Computed values

We ran PBE+D3(BJ) on ordered PtSe₁.₂₅Te₀.₇₅ in P3m1 and found that its volume is 21.3 Å³/atom.
When 1T'-tantalum ditelluride in C2/m is calculated with r2SCAN+rVV10, the density of states within about 0.2 eV of the Fermi level is 0.339 states/eV per atom.
We ran HSEsol on a two-dimensional structure of GeWTe₃ (on the lattice of GeCrTe3) (remark: doubtful: the step to a band edge, which was taken from another method's bands, may not hold here) and found that its electron affinity is 4.36 eV.
We ran rigid-ion Morse (force field) on Ba₂SrCaTi₄O₁₂ in I4/mmm (-1% biaxial strain in the (110) plane) and found that its energy relative to the unstrained cell is 1.816 meV/atom and its mean in-plane stress, positive in tension is -2.390 GPa.
We ran r²SCAN on the potassium tantalum oxide K₃TaO₈ in I4̄2m (+1.5% biaxial strain in the (001) plane, other dimensions held) (remark: doubtful: two programs disagree under PBEsol) and found that its hole mass (harmonic mean over directions) is 4.151 m_e.
We ran GGA-PBEsol on cubic perovskite YAlO3 in Pm-3m and found that its mean electron effective mass is 0.45 m_e.
When SnSi4C2Ge3 in Cm is calculated with revPBE (remark: doubtful: it includes the strain energy of another functional's geometry), the formation energy is 0.30 eV/atom.
When NbMoTiVSi4 in Pmm2 (+2.4% biaxial strain in the (010) plane, other dimensions held) is calculated with PET-MAD-S 1.6 (machine-learned potential), the energy relative to the unstrained cell is 15.92 meV/atom and the mean in-plane stress, positive in tension is 6.661 GPa.
We ran GGA-PBEsol on intermetallic Ti₃Nb₂Cu₅ in P3m1 (at 10 GPa) (remark: doubtful: the average over energy may be far from the value at the Fermi level itself, and can even change the other way) and found that its density of states within about 0.2 eV of the Fermi level is 0.879 states/eV per atom.
We ran rev-vdW-DF2 on Re₂S₄Cl₅ in P1 (remark: doubtful) and found that its mean electron effective mass is 3.62 m_e.
When ordered AlSb₀.₈As₀.₂ in I4̄ is calculated with HSE06@PBE, the calculated smallest direct gap is 2.245 eV.
We ran MS2 on nickel(II) selenide in P6₃mc and found that its density of states within about 0.2 eV of the Fermi level is 0.962 states/eV per atom and its mean Fermi velocity is 3.776 10⁵ m/s.
We ran DFT-LDA on the scandium indium gallium nitride Sc₂InGaN₄ in P2₁/m (-2.4% biaxial strain in the (001) plane) and found that its calculated band gap is 1.18 eV.
We ran optB88-vdW on W₂NbCN₂ in P3m1 and found that its density of states within about 0.2 eV of the Fermi level is 0.340 states/eV per atom.
When the scandium nickel selenide Sc₂NiSe₄ in Fd3̄m is calculated with PET-OMat-S (machine-learned potential) (remark: not the ground state), the volume is 23.2 Å³/atom.
When carbon in Fmmm (-1% uniaxial strain along [100]) is calculated with optB88-vdW (remark: without LO-TO splitting), the highest zone-center phonon frequency is 1581 cm-1. In the lab, C (Fmmm) shows a highest zone-centre phonon of 1584 cm⁻¹ (nanostructure, Raman).
We ran r²SCAN on rutile niobium dioxide and found that its lattice constant a is 4.943 Å, its lattice constant c is 2.891 Å, its density is 5.873 g/cm³ and its mean distance to the nearest neighbour is 2.005 Å. In experiments on it, a = 4.846, c = 3.031 Å (rutile, high-temperature form) and the density is 5.9 g/cm³ (rutile type).
When cubic caesium calcium bromide (at 6 GPa) is calculated with HSE, the calculated band gap is 5.79 eV.
We ran DFT-LDA on Zn₆B₂C₃O₃ in Pmm2 and found that its density of states within about 0.4 eV of the Fermi level is 0.173 states/eV per atom.
When ordered Mg₀.₂₅Zn₀.₇₅O in P3m1 (-1.6% biaxial strain in the (0001) plane) is calculated with GGA-PBEsol, the calculated band gap is 1.09 eV. Measurements on Mg0.25Zn0.75O (alloy, wurtzite, P63mc) find a band gap of 3.8 eV (film, 300 K, optical absorption).
We ran PET-MAD-S 1.6 (machine-learned potential) on Si₄C₃Ge in Amm2 and found that its volume is 12.5 Å³/atom.
We ran PBE+D3(BJ) on Mg₄SnSiO₈ in F4̄3m and found that its hole mass (harmonic mean over directions) is 3.122 m_e.
When intermetallic Cu₂NiAg in F4̄3m is calculated with DFT-LDA, the density of states within about 0.2 eV of the Fermi level is 0.418 states/eV per atom and the mean Fermi velocity is 6.307 10⁵ m/s.
We ran GGA-PBE on Ta5NbN6 in Imm2 (+0.8% biaxial strain in the (001) plane) and found that its lattice constant a is 5.886 Å, its lattice constant b is 9.135 Å, its lattice constant c is 5.204 Å, its density is 12.84 g/cm³, its mean distance to the nearest neighbour is 2.098 Å and its shortest distance from Nb to its first shell of neighbours is 2.058 Å.